Computed values

MgY2In (Fm-3m) was studied in PBEsol, where its C44 equals 56.91 GPa and its Hill-averaged Poisson ratio equals 0.271.
CsSnSb (P3m1) was studied in PBEsol (remark: doubtful), where its static εr equals 17.
Within PBEsol, the Hf-Ta-Co-Ni compound HfTaCoNi (Amm2) is found to have an electronic DOS in a window of about ±0.2 eV centered on the Fermi energy of 0.509 states/eV per atom, an avg. Fermi velocity vF of 3.205 10⁵ m/s, a modulus of rigidity (Hill average) of 71.03 GPa, an isotropic Young's modulus in the Voigt–Reuss–Hill (VRH) scheme of 190.8 GPa, a Hill-averaged Poisson ratio of 0.343 and a polycrystalline longitudinal sound velocity of 4.706 km s⁻¹.
Within r2SCAN+D3(BJ), baddeleyite titania (remark: without LO-TO splitting) is found to have a highest phonon wavenumber at q = 0 (without LO–TO splitting) of 803 cm^-1. Experiment gives TiO2 (rutile, P42/mnm) a highest zone-centre phonon of 826 cm⁻¹ (Raman).
Within AM05+SOC, CmNi2 (Fd-3m) is found to have an electronic DOS in a window of about ±0.2 eV centered on the Fermi energy of 0.483 states/eV per atom, a maximum local spin moment of 6.116 μ_B and a maximum on-site orbital magnetic moment (absolute value) of 0.122 μ_B.
CsLaS2 (R-3m) (on the lattice of CsErS2) was studied in PBEsol, where its min. optical phonon freq. at Γ (imag. as negative) equals 70.89 cm^-1.
the barium strontium bismuth fluoride BaSrBiF (P4/nmm) was studied in LDA, where its average volume per atom equals 30 Å³/atom.
Cs5CuO2Te (P4/mmm) (at 1 GPa) was studied in r2SCAN+D3(BJ)-ATM (remark: doubtful), where its average ε∞ equals 3.604 and its directionally averaged long-wavelength refractive index equals 1.899.
the cobalt nickel zinc silicide CoNiZnSi (F-43m) was studied in PBEsol (remark: doubtful), where its magnetic moment per atom equals 0.1 Bohr magnetons per atom.
the Al-Ti compound AlTi5 (P-6m2) (at 10 GPa) was studied in r2SCAN, where its electronic DOS in a window of about ±0.2 eV centered on the Fermi energy equals 0.785 states/eV per atom.
Within r2SCAN, the lead hafnium selenide PbHfSe3 (P-1) is found to have a min. optical phonon freq. at Γ (imag. as negative) of 23.27 cm^-1.
Within PET-OMat-S (machine-learned potential), AlIn3As2Sb2 (P3m1) is found to have a C44 of 17.89 GPa, a Hill-averaged Poisson ratio of 0.302, an empirical-model Hv of 2.951 GPa, a polycrystalline longitudinal sound velocity of 3.690 km s⁻¹, an aggregate shear-wave velocity VS of 1.965 km s⁻¹ and a Debye temperature from elastic constants of 207.3 K.
Within optPBE-vdW, Zn3S2Se (R3m) ((0001) biaxial strain, ε = +3%) is found to have a calculated electronic band gap of 1.3 eV.
Within LDA, calcium hafnate (CaHfO3) (Cmcm) is found to have an E_form of -3.8 eV/atom. In experiments on CaHfO3 (Pnma), the formation enthalpy is -433 kcal/mol (298 K).
hexagonal zinc metatitanate was studied in PET-OMat-S (machine-learned potential), where its average volume per atom equals 11 Å³/atom.
the Ca-Zn-La compound Ca2Zn3La (P4/mmm) was studied in SevenNet-0 (machine-learned potential) (remark: without LO-TO splitting), where its highest phonon wavenumber at q = 0 (without LO–TO splitting) equals 153 cm^-1.